crystal  symmetry  case  functional  remark  result  measured
barium zincate (BaZnO₂)  R3̄m  pressurized to 1 GPa  GGA-PBEsol  -  unit cell dimension a 4.036 Å; c lattice constant 18.12 Å; density 4.574 g/cm^3; ⟨dNN⟩ 1.973 Å; shortest O–X distance (X in the first shell) 1.746 Å; maximum first-shell O–neighbour separation r_max 1.746 Å  -
TlYTe₂  C2/m  -  GGA-PBEsol  -  unit cell dimension a 7.548 Å; lattice parameter b 4.364 Å; c lattice constant 8.391 Å; density 6.910 g/cm^3; ⟨dNN⟩ 3.143 Å; mean Te–neighbor distance (6 nearest neighbors) 3.222 Å  TlYTe2 (monoclinic): density = 6.7 g/cm³ (X-ray density)
Au₃Nb  P4/nmm  -  r²SCAN  -  unit cell dimension a 3.478 Å; c lattice constant 11.74 Å; density 15.98 g/cm^3; ⟨dNN⟩ 2.862 Å  -
CuPb2As3  Cc  -  r²SCAN  -  unit cell dimension a 7.416 Å; lattice parameter b 12.80 Å; c lattice constant 7.391 Å; density 7.083 g/cm^3; ⟨dNN⟩ 2.495 Å; cell angle beta (conventional cell) 110.1 degrees  -
SnAu₂Sb₂  C2/m  -  GGA-PBEsol  -  unit cell dimension a 7.175 Å; lattice parameter b 4.127 Å; c lattice constant 8.295 Å; density 10.69 g/cm^3; ⟨dNN⟩ 2.811 Å; mean Sn–neighbor distance (6 nearest neighbors) 2.826 Å  -
AlIn₄AsSb₄  R3m  -  r²SCAN  -  unit cell dimension a 4.520 Å; c lattice constant 55.39 Å; density 5.330 g/cm^3; ⟨dNN⟩ 2.729 Å  -
TaRb₂CsPo₄  I4̄2m  -  r²SCAN  -  unit cell dimension a 9.025 Å; c lattice constant 9.413 Å; density 5.721 g/cm^3; ⟨dNN⟩ 3.098 Å  -
SnTiO₄  Cmmm  -  HSE  -  unit cell dimension a 6.599 Å; lattice parameter b 6.627 Å; c lattice constant 3.061 Å; density 5.719 g/cm^3; ⟨dNN⟩ 1.975 Å; mean Ti–neighbor distance (6 nearest neighbors) 1.965 Å  -
Y₃C  R3̄m  -  GGA-PBEsol  -  unit cell dimension a 3.542 Å; c lattice constant 27.13 Å; density 4.710 g/cm^3; ⟨dNN⟩ 2.721 Å  -
Li₄Cs₂Br₅Cl  I4̄2m  -  HSE  -  unit cell dimension a 6.009 Å; c lattice constant 19.59 Å; density 3.420 g/cm^3; ⟨dNN⟩ 2.688 Å; shortest Cs–X distance (X in the first shell) 3.668 Å; maximum first-shell Cs–neighbour separation r_max 3.722 Å  -
Hg₃MgS₂Te₂  Amm2  -  r²SCAN  -  unit cell dimension a 4.421 Å; lattice parameter b 8.800 Å; c lattice constant 12.28 Å; density 6.571 g/cm^3; ⟨dNN⟩ 2.615 Å  -
Ruddlesden-Popper Fe₂Sr₃O₆  I4/mmm  -  r²SCAN  not the ground state  unit cell dimension a 3.893 Å; c lattice constant 19.97 Å; density 5.165 g/cm^3; ⟨dNN⟩ 2.090 Å  -
Cd₃BeMg₂Te₆  P3m1  -  r²SCAN  -  unit cell dimension a 4.508 Å; c lattice constant 22.30 Å; density 4.910 g/cm^3; ⟨dNN⟩ 2.728 Å  -
Tl₂Cu₂Se₃S  C2  pressurized to 4 GPa  r²SCAN  -  unit cell dimension a 12.80 Å; lattice parameter b 5.711 Å; c lattice constant 5.706 Å; density 7.159 g/cm^3; ⟨dNN⟩ 2.364 Å; mean distance d_avg of the 4 nearest atoms from the Tl site 2.639 Å  -
theta-aluminum oxide  -  -1% biaxial strain parallel to (001)  r²SCAN  -  unit cell dimension a 11.69 Å; lattice parameter b 2.880 Å; c lattice constant 5.648 Å; density 3.670 g/cm^3; ⟨dNN⟩ 1.779 Å; shortest Al–X distance (X in the first shell) 1.747 Å  Al2O3 (C2/m): a = 11.86, c = 5.63 Å (powder, X-ray diffraction, on the paper's own axes); unstrained Al2O3 (θ, C2/m): density = 3.56 g/cm³ (293 K)
Ga₂PtMg₆  P6̄2m  -  r²SCAN  doubtful: the k-mesh, or the interpolation on it, may be too coarse  unit cell dimension a 7.778 Å; c lattice constant 3.272 Å  -
CrZnF₆  R3̄  +2.4% axial strain in the [0001] direction  HSE  -  unit cell dimension a 5.113 Å; c lattice constant 13.64 Å; density 3.732 g/cm^3; ⟨dNN⟩ 1.846 Å; shortest F–X distance (X in the first shell) 1.818 Å; maximum first-shell F–neighbour separation r_max 2.038 Å  -
Au₂KPSe₄  I222  -  HSE  -  unit cell dimension a 6.445 Å; lattice parameter b 8.524 Å; c lattice constant 8.643 Å; density 5.455 g/cm^3; ⟨dNN⟩ 2.446 Å; shortest P–X distance (X in the first shell) 2.234 Å  -
cesium hexachloroniobate(V) (CsNbCl₆)  R3̄  pressurized to 8 GPa  HSE  -  unit cell dimension a 8.783 Å; c lattice constant 8.224 Å; density 3.976 g/cm^3; ⟨dNN⟩ 2.450 Å; shortest Nb–X distance (X in the first shell) 2.323 Å; maximum first-shell Nb–neighbour separation r_max 2.323 Å  -
MgSrBaB₂S₆  Cm  +2% biaxial strain parallel to (100)  r²SCAN  -  unit cell dimension a 11.27 Å; lattice parameter b 6.532 Å; c lattice constant 7.729 Å; density 3.105 g/cm^3; ⟨dNN⟩ 2.128 Å; shortest B–X distance (X in the first shell) 1.799 Å  -
GaIn₃P₂Sb₂  R3m  +3.6% biaxial strain parallel to (0001)  r²SCAN  -  unit cell dimension a 4.482 Å; c lattice constant 41.77 Å; density 4.933 g/cm^3; ⟨dNN⟩ 2.607 Å; shortest In–X distance (X in the first shell) 2.568 Å; maximum first-shell In–neighbour separation r_max 2.833 Å  -
wurtzite zinc telluride  P6₃mc  +3% axial strain in the [0001] direction  r²SCAN  -  unit cell dimension a 4.288 Å; c lattice constant 7.308 Å; density 5.507 g/cm^3; ⟨dNN⟩ 2.654 Å; shortest Te–X distance (X in the first shell) 2.654 Å; maximum first-shell Te–neighbour separation r_max 2.698 Å  unstrained ZnTe (hexagonal high-temperature form, P63mc): a = 4.31, c = 7.09 Å (high-temperature form, above 430 C); unstrained ZnTe (zincblende, F-43m): density = 5.7 g/cm³
ScTlSnBr6  P312  -1.5% uniaxial strain along [1-100]  r²SCAN  -  unit cell dimension a 7.296 Å; c lattice constant 7.000 Å; density 4.306 g/cm^3; ⟨dNN⟩ 2.768 Å; shortest Sc–X distance (X in the first shell) 2.662 Å; maximum first-shell Sc–neighbour separation r_max 2.671 Å  -
CrB-type yttrium monosilicide  -  -  r²SCAN  -  unit cell dimension a 4.286 Å; lattice parameter b 10.56 Å; c lattice constant 3.841 Å; density 4.470 g/cm^3; ⟨dNN⟩ 2.729 Å  a = 4.25 Å (on the paper's own axes), density = 4.53 g/cm³ (X-ray)
NiTa₅  P2/m  -  r²SCAN  -  unit cell dimension a 3.323 Å; lattice parameter b 4.561 Å; c lattice constant 6.847 Å; density 15.89 g/cm^3; ⟨dNN⟩ 2.724 Å; mean Ni–neighbor distance (8 nearest neighbors) 2.758 Å  -
MgRb₂CsBr₅  Immm  -  r²SCAN  -  unit cell dimension a 5.282 Å; lattice parameter b 7.940 Å; c lattice constant 16.02 Å; density 3.596 g/cm^3; ⟨dNN⟩ 2.969 Å  -
TiGeO₄  I4̄m2  -  r²SCAN  -  unit cell dimension a 3.702 Å; c lattice constant 9.611 Å; density 4.652 g/cm^3; ⟨dNN⟩ 1.894 Å; shortest Ti–X distance (X in the first shell) 1.922 Å; maximum first-shell Ti–neighbour separation r_max 2.008 Å  -
Al₂Cs₂P₂S  C2/m  -2% biaxial strain parallel to (001)  HSE  -  unit cell dimension a 12.86 Å; lattice parameter b 3.899 Å; c lattice constant 8.777 Å; density 3.594 g/cm^3; ⟨dNN⟩ 2.613 Å; shortest Cs–X distance (X in the first shell) 3.374 Å  -
Y₂Se₂Te  Immm  -  HSE  -  unit cell dimension a 4.236 Å; lattice parameter b 5.638 Å; c lattice constant 13.46 Å; density 4.787 g/cm^3; ⟨dNN⟩ 2.890 Å; mean Se–neighbor distance (4 nearest neighbors) 2.846 Å  -
Sb₂S₂Se  R3̄m  pressurized to 3 GPa  r2SCAN+D3(BJ)  -  unit cell dimension a 3.883 Å; c lattice constant 27.07 Å; density 5.449 g/cm^3; ⟨dNN⟩ 2.705 Å; shortest Se–X distance (X in the first shell) 2.938 Å; maximum first-shell Se–neighbour separation r_max 2.938 Å  -
Mg2Zn2S3Te  P3m1  at 2 GPa  HSE  -  unit cell dimension a 3.994 Å; c lattice constant 13.22 Å; density 3.665 g/cm^3; ⟨dNN⟩ 2.417 Å; shortest S–X distance (X in the first shell) 2.326 Å; maximum first-shell S–neighbour separation r_max 2.431 Å  -
Ge₅Si₃  Cm  +1% biaxial strain parallel to (010)  HSE  -  unit cell dimension a 13.22 Å; lattice parameter b 3.933 Å; c lattice constant 6.906 Å; density 4.200 g/cm^3; ⟨dNN⟩ 2.421 Å; shortest Si–X distance (X in the first shell) 2.412 Å  -